Computed values

| Compound | Symmetry | Case | Functional | Remark | Result | measured |
|---|---|---|---|---|---|---|
| Ba2MgO3 | C2/c | - | HISS | - | computed smallest direct gap 5.784 eV | - |
| UCoP2 | P4/nmm | - | PBEsol+SOC | doubtful | D(E) averaged from about 0.2 eV below to about 0.2 eV above EF 1.754 states/eV per atom; largest atomic spin magnetic moment 0.646 μB; maximum magnitude of the site-projected orbital moment 0.755 μB | - |
| HfTi4C2N3 | C2/m | - | GGA-PBEsol | - | Debye temperature ΘD from the average sound velocity 800.9 K | - |
| Ti2Ir2Co2GaAl | P-4m2 | - | PBEsol+DMFT | - | largest paramagnetic-state d-shell local moment at long times 0.725 μB; max. instantaneous d moment 1.544 μB | - |
| Sr2Ag4Te3S | Amm2 | - | r²SCAN | doubtful: the cell and its end members may not have kept one structure | excess enthalpy over a mechanical mixture of I4/mmm SrAg2Te2 and I4/mmm SrAg2S2 23.13 meV per atom | - |
| pyrite-type RuO2 | - | W-for-Ru substitution, 1 in 8 | r²SCAN | - | D(E) averaged from about 0.4 eV below to about 0.4 eV above EF 0.566 states/eV per atom | - |
| SrHN (110) | I4mm | 13.2 Å film | r²SCAN+SOC | - | ionization energy 2.33 eV | - |
| Al3As2Sb | P6_3mc | neutral vacant Al site (next to 4 As), 48-atom cell | r²SCAN | doubtful: the moment doesn't fit the electron count, so bands are partly filled on this k-mesh | total spin moment ms of the cell 0.778 μB; largest atomic spin magnetic moment 0.247 μB | - |
| CdCN2 | R-3m | - | HSE | - | computed widest gap in the density of states around EF 3.647 eV; computed gap between the highest occupied and lowest unoccupied levels 3.647 eV | - |
| PtAg (010) | Pmmn | 4.7 Å film | HSE | - | computed electronic band gap 0.00 eV | - |
| reidite (ZrSiO4) | I41/a | Ga substituting for Si, 1 in 10 | DSH | - | computed gap between the highest occupied and lowest unoccupied levels 0.000 eV; total spin moment ms of the cell 1 μB; largest atomic spin magnetic moment 0.134 μB | - |
| Zn4S3Se | Cm | - | r²SCAN | - | a 26.12 Å; length of lattice vector b 3.857 Å; unit-cell parameter c 6.681 Å | - |
| CuAlF6 (11-20) | R-3 | 7.3 Å film | SevenNet-l3i5 (machine-learned potential) | - | surface energy 0.44 J m⁻² | - |
| PtPd2Te3Se3 | - | neutral Pt-on-Te antisite in a sheet, 36-atom cell, from the pure elements | GGA-PBEsol | - | defect formation energy 2.04 eV | - |
| In2Ga2N3As (11-20) | P3m1 | 5.3 Å film | GGA-PBEsol | - | EA 4.73 eV | - |
| Fe2Co3Ni4 | C2/m | (001) surface, 10.5 Å film | r²SCAN+rVV10 | - | net spin moment 1.58 Bohr magnetons per atom | - |
| Cs2Rb2K4Pd3PtTe8 | P1 | - | SCAN+rVV10 | - | directionally averaged hole effective mass (harmonic mean) 0.614 mₑ | - |
| Zr2PdSb3 | P-4m2 | neutral Sb vacancy (5-fold site), 24-atom cell | r²SCAN | - | mean outward relaxation of the nearest neighbours around the defect 0.108 Å; largest displacement of a host atom 0.173 Å | - |
| Sr2Zn4AlSn3 | C222 | In-for-Zn substitution (site 2 of 3), 1 in 12 | vdW-DF | - | D(E) averaged from about 0.4 eV below to about 0.4 eV above EF 0.246 states/eV per atom | - |
| Al3PAs2 | P63mc | (10-10) surface, 6.9 Å film | r²SCAN+D3(BJ) | - | surface energy 0.93 J m⁻² | - |
| NaLiCaBr4 | Cm | - | PET-OMat-S (machine-learned potential) | - | compression modulus 11 GPa | - |
| Rb2KInF6 | I4/m | - | HSE | - | a 6.420 Å; unit-cell parameter c 9.313 Å | a = 6.421, c = 9.101 Å (270 K, diffraction) |
| La3PtSi3 | P-1 | neutral Si vacancy (next to 2 Si), 28-atom cell | r²SCAN | - | D(E) averaged from about 0.4 eV below to about 0.4 eV above EF 0.714 states/eV per atom | - |
| Y3InO6 | R-3 | Hg-for-In substitution (site 2 of 2), 1 in 4 | TM | - | total spin moment ms of the cell 1 μB; largest atomic spin magnetic moment 0.153 μB | - |
| Sr9CaSi6 | C2/m | - | r²SCAN | - | D(E) averaged from about 0.4 eV below to about 0.4 eV above EF 0.474 states/eV per atom | - |
| Ra3Mg2Sb4 | C2/m | Sn-for-Sb substitution (3-fold site), 1 in 16 | HSE | - | energy of substitution 1.88 eV | - |
| VRuNiGa | I-4m2 | - | GGA-PBEsol | - | V/N 12.5 Å³ per atom | - |
| Ba4Mo2S5O3 | C2/m | - | r²SCAN | - | D(E) averaged from about 0.4 eV below to about 0.4 eV above EF 0.437 states/eV per atom | - |
| RbNaSe (100) | P4/nmm | 4.8 Å film | PET-OMAD-S (machine-learned potential) | - | surface energy 0.27 J m⁻² | - |
| HfIr2Zn | Fm-3m | neutral vacant Zn site, 32-atom cell | r²SCAN | - | mean outward relaxation of the nearest neighbours around the defect -0.011 Å; largest displacement of a host atom 0.024 Å | - |
| MgZnS2 | P-4m2 | neutral vacant S site, under +1.5% of biaxial strain in the (001) plane, 32-atom cell | GGA-PBEsol | - | mean outward relaxation of the nearest neighbours around the defect -0.191 Å; largest displacement of a host atom 0.537 Å | - |
| LaYRh2Ge4 | C2/m | Pb-for-Ge substitution (site 2 of 3), 1 in 16 | PET-OMAD-S (machine-learned potential) | - | energy of substitution 1.22 eV | - |